Calculated properties

Ta2NbAsP2 (Amm2) by HSE → DOS near E_F (about ±0.2 eV) 0.127 states/eV per atom
Bi3Te2Se2 (C2/m), (110) surface, 8.3 Å film by rVV10 → EA 4.33 eV
TiSi2-type titanium digermanide by r²SCAN → V/N 15.8 Å³/atom; vs measured: volume = 15.97 Å³/atom (diffraction)
Ga2AlPAs2 (Imm2, no. 44) by r²SCAN → calculated min. direct gap 1.608 eV
Ba3Ru2O7 (I4/mmm, no. 139), V_Ba (q = 0) center (9-fold site), 24-atom simulation cell by r²SCAN → DOS near E_F (about ±0.4 eV) 0.228 states/eV per atom, degree of spin polarisation around E_F -64.15 %, largest atomic spin magnetic moment 1.541 μ_B
RbTlI2 (R3m, no. 160), Cd_Tl center, 1 out of 7 by GGA-PBEsol → cell spin magnetic moment 1 μ_B, largest atomic spin magnetic moment 0.466 μ_B
(0001) Mg8ScPt6 surface (R-3, no. 148), film thickness 10.8 Å by HSE (remark: doubtful: it includes the strain energy of another functional's geometry) → specific surface energy 0.92 J m-2
(001) MgY6Ru5 surface (Immm, no. 71), film thickness 7.2 Å by r²SCAN → average distance from each atom to its closest neighbor 2.890 Å, film thickness t from the outermost nuclear positions 5.142 Å, minimum distance between any two atoms 2.808 Å